Simulation summary

At the HSE06 hybrid DFT level, trigonal Fe2Pt (space group P-3m1) (5 GPa) shows a calculated bandgap energy of 0.0 eV. According to SevenNet-l3i5 (machine-learned potential), trigonal Nb3Co2PdSi3 (space group P3m1) (remark: without LO-TO splitting) has a top zone-centre optical mode of 353 cm-1. At the DFT (PBEsol) level, Sr2CaAl7 (space group P-4m2) shows a volume of 24 Å^3/atom. At the r2SCAN meta-GGA level, InAl5N6 (space group P3m1) (-3% biaxial strain in the (0001) plane) shows a lattice parameter along the a axis of 3.074 angstrom, a c of 15.69 angstrom, a ρ of 4.316 g/cm^3, an avg. NN distance rNN of 1.890 angstrom, a min. In–1NN distance of 2.047 angstrom and a distance from In to its farthest first-shell neighbor of 2.177 angstrom. According to PBEsol+SOC, Ti5Ta (space group P-62m) (+2.4% uniaxial strain along [0001]) has a near-Fermi-level density of states (DOS, window half-width ≈ 0.2 eV) of 1.501 states/eV per atom, a strain energy Es of 4.477 meV atom⁻¹ and an applied uniaxial stress (σ > 0 for tension) of 3.554 GPa. According to r2SCAN meta-GGA, cubic ScIr2Cd (space group Fm-3m) has a near-Fermi-level density of states (DOS, window half-width ≈ 0.2 eV) of 0.459 states/eV per atom and a mean magnitude of the group velocity on the Fermi surface of 6.965 10⁵ m/s. According to r2SCAN meta-GGA, monoclinic Sn2BiTeSe3 (space group C2) has a volume of 31 Å^3/atom. At the rev-vdW-DF2 level, trigonal SnPtS4 (space group P3m1) shows a formation energy per atom of -0.5 eV per atom. According to DFT (PBEsol), Co3Ga (space group Cmcm) (remark: doubtful) has a lattice parameter along the a axis of 6.468 angstrom. According to SCAN, TaNbN2 (space group Imm2) (-3% biaxial strain in the (001) plane, other dimensions held) has a hole effective mass (harmonic mean over directions) of 0.728 m_e. According to DFT (PBEsol), Ni2CuAl (space group P4/mmm) has a ρ of 7.734 g/cm^3, an avg. NN distance rNN of 2.477 angstrom, a lattice parameter along the a axis of 3.652 angstrom, a c of 3.346 angstrom and an average of the 8 shortest interatomic distances from the Ni site of 2.477 angstrom. According to MACE-MPA-0 (machine-learned potential), Mg2MnPN4 (space group Fmm2) has a B0 of 157 GPa. According to r2SCAN50, monoclinic In8P3Sb5 (space group Cm) (Cm chemical order, 29% hetero-pairs) has a calculated lowest direct bandgap of 2.245 eV. At the rVV10 level, C56H62Si2 (space group P-1) shows a lattice parameter along the a axis of 8.095 angstrom, a b-axis lattice constant of 11.37 angstrom, a c of 11.97 angstrom, a ρ of 1.224 g/cm^3 and an avg. NN distance rNN of 1.150 angstrom. Measurements on it find a = 8.19, b = 11.438, c = 12.144 Å (single crystal, 100 K, single-crystal X-ray diffraction, on the paper's own axes). According to r2SCAN meta-GGA, triclinic C26H18Se2 (space group P-1) (1 GPa) has a calculated bandgap energy of 2.0 eV. At the BEEF-vdW level, triclinic Sn2Cd3Hg3Se2Te6 (space group P1) (remark: doubtful: it includes the strain energy of another functional's geometry) shows a formation energy per atom of -0.2 eV per atom. At the r2SCAN meta-GGA level, rhombohedral CsRbBr2I4 (space group R-3m) shows a formation energy per atom of -1.1 eV per atom. According to MN12-SX, 2H-WTe2 (space group P63/mmc) (-0.75% uniaxial strain along [11-20]) (remark: doubtful) has an energy at which optical absorption first reaches 10 per micrometre of 1.684 eV. According to r2SCAN meta-GGA, rock-salt YSb (space group Fm-3m) has a B0 of 64 GPa. Experimentally, it has a bulk modulus of 66 GPa (NaCl type). According to DFT (PBEsol), tetragonal In3PtAu2 (space group P4/mmm) has a volume of 19 Å^3/atom. According to rev-vdW-DF2, monoclinic PbBi2Te2Se2 (space group P2/m) (+3% [100] uniaxial strain) has a strain energy Es of 4.034 meV atom⁻¹ and an applied uniaxial stress (σ > 0 for tension) of 1.368 GPa. According to PET-MAD-S 1.6 (machine-learned potential), monoclinic Cs2HfF4Cl2 (space group C2/m) (remark: without LO-TO splitting) has a top zone-centre optical mode of 552 cm-1. According to DFT (PBEsol), orthorhombic Ir4PdNi (space group Amm2) has a near-Fermi-level density of states (DOS, window half-width ≈ 0.2 eV) of 1.423 states/eV per atom. At the SevenNet-l3i5 (machine-learned potential) level, monoclinic PdNi4 (space group C2/m) shows a B0 of 190 GPa. According to DFT (PBEsol), zinc-blende GaN (space group F-43m) (+0.8% uniaxial strain along [110]) has a hole effective mass (harmonic mean over directions) of 0.367 m_e, a strain energy Es of 0.621 meV atom⁻¹ and an applied uniaxial stress (σ > 0 for tension) of 2.178 GPa. In experiments on unstrained GaN (hexagonal, P63mc), the hole mass is 0.8 m_e (300 K). According to HSE06+D3(BJ), monoclinic C2I4O2Pt2 (space group C2/c) (under biaxial strain of -2.25% in the (001) plane) (remark: doubtful) has a hole effective mass (harmonic mean over directions) of 2.100 m_e. According to HSE06 hybrid DFT, IrIn2 (space group Fm-3m) (on the lattice of IrPb2) has a near-Fermi-level density of states (DOS, window half-width ≈ 0.2 eV) of 0.444 states/eV per atom and a mean magnitude of the group velocity on the Fermi surface of 9.490 10⁵ m/s. According to r2SCANh, trigonal Na2CeN2 (space group P-3m1) has a calculated bandgap energy of 2.4 eV. According to SOGGA, orthorhombic TaRuCoAl (space group Pmmm) has a frequency of the lowest Γ-point optical mode (negative values denote imaginary frequencies) of 148.6 cm-1. According to HSE06 hybrid DFT, Cd2SeTe (space group P-4m2) (+3% uniaxial strain along [100], other dimensions held) has a calculated lowest direct bandgap of 0.910 eV. At the r2SCAN+D3(BJ) level, C4H5BrN2O (space group P-1) (at 3 GPa) shows a volume of 9 Å^3/atom. As measured, C4H5BrN2O (P-1) at ambient pressure has a volume of 11.53 Å³/atom (293 K, diffraction). According to MEAM (force field), monoclinic Fe3Ni (space group P2/m) (+1% [100] uniaxial strain) has a strain energy Es of 1.024 meV atom⁻¹ and an applied uniaxial stress (σ > 0 for tension) of 2.782 GPa.